Compound	Space group	Case	measured	Functional	Remark	Result
AlGa₂InO₆	Cm	under uniaxial strain of +3% in the [010] direction	-	DFT-PBEsol	-	volume 11.2 Å^3/atom
NbCr₂TiO₈	Cmmm	-	-	HSEsol	-	maximum spin magnetic moment on a single atom 2.164 Bohr magnetons
Al₃PAs₂	P3m1	(0001) biaxial strain, ε∥ = +1%, ε⊥ = 0	-	GW (G₀W₀@PBE)	-	calculated band-gap energy 2.07 eV
In₃PSb₂	I4̄m2	-	-	DFT-r2SCAN	without LO-TO splitting	highest Γ-point phonon frequency 276 1/cm
NiCoFeTi	Pmm2	lattice parameters set to MnFeCoNi values	-	DFT-r2SCAN	doubtful	magnetic moment 0.71 Bohr magnetons per atom
α-quartz SiO2	P3221	-	-	PBE+D3(BJ)	-	energy relative to the P3121 phase 0.00 meV per atom
K2Te	Fm-3m	-	-	DFT-r2SCAN	-	calculated band-gap energy 2.59 eV
cubic barium zirconate	-	under uniaxial strain of -2% in the [111] direction	unstrained BaZrO3 (Pm-3m): volume 14.73 Å³/atom (diffraction)	rigid-ion Morse (force field)	-	volume 14.7 Å^3/atom
MnBr₂ (manganese(II) bromide)	-	sheet, in-plane strain: +1.5%, biaxial	-	r2SCAN0	-	maximum spin magnetic moment on a single atom 4.628 Bohr magnetons
Hf₂SrBaO₆	P4/mmm	[110], [001] shear strain component = +1.2%	-	DFT-PBEsol	-	E_strained − E_unstrained 0.536 meV per atom; shear stress τ 1.040 GPa
MgGeN2	P3m1	on the lattice of MgSiN2	-	DFT-PBE	-	stiffness matrix element C33 373.6 GPa; stiffness matrix element C44 46.17 GPa; Poisson's ratio νH in the Hill approximation 0.339; polycrystalline longitudinal sound velocity 7.990 km/s; polycrystalline shear wave velocity 3.946 km/s; Debye temperature ΘD from the average sound velocity 591.5 K
GeC₁₁	P6̄m2	-	-	PET-OMat-S (machine-learned potential)	doubtful: it includes the strain energy of another functional's geometry	ΔEf 0.89 eV/atom
Sn₂CuCo	P3̄m1	-2.4% isotropic strain within the (112̄0) plane	-	DFT-PBE	-	volume 18.1 Å^3/atom
Hf2ZrTiN4	R3m	+1.5% uniaxial strain along [11-20], other dimensions held	-	DFT-PBEsol	-	density of states within about 0.2 eV of the Fermi energy 0.320 states/eV per atom; E_strained − E_unstrained 3.515 meV per atom; uniaxial stress (tension positive) 7.020 GPa
CaO (calcium oxide)	-	sheet	-	SCAN	-	IP 3.96 eV
2H-barium cobaltite	P6₃/mmc	-	-	PBE+rVV10L	-	magnetic moment 0.20 Bohr magnetons per atom